At the PBE level, PbSiGe2 (R3m) shows a volume of 27 Å³/atom. At the PET-MAD-S 1.6 (machine-learned potential) level, Rh3Te4 (C2/m) shows a volume of 22 Å³/atom. At the MACE-MPA-0 (machine-learned potential) level, rhombohedral cadmium metastannate shows a volume of 14 Å³/atom. According to PET-OMat-S+D3(BJ) (machine-learned potential), monoclinic Mo2SSe3 (P2/m, monoclinic) has a volume of 19 Å³/atom. According to PET-OMat-S (machine-learned potential), hexagonal CsCrF4 (P-62m, hexagonal) has a volume of 18 Å³/atom. When it is measured, the volume is 17.28 Å³/atom (293 K, diffraction). According to MACE-MPA-0 (machine-learned potential), orthorhombic Hf2GeSiO8 (Imm2, orthorhombic) has a volume of 11 Å³/atom. According to PBE, monoclinic NaLiSc2F8 (P2/m, monoclinic) has a volume of 12 Å³/atom. According to PET-OMAD-S+D3(BJ) (machine-learned potential), monoclinic Sn4S5Se3 (Pm, monoclinic) has a volume of 22 Å³/atom.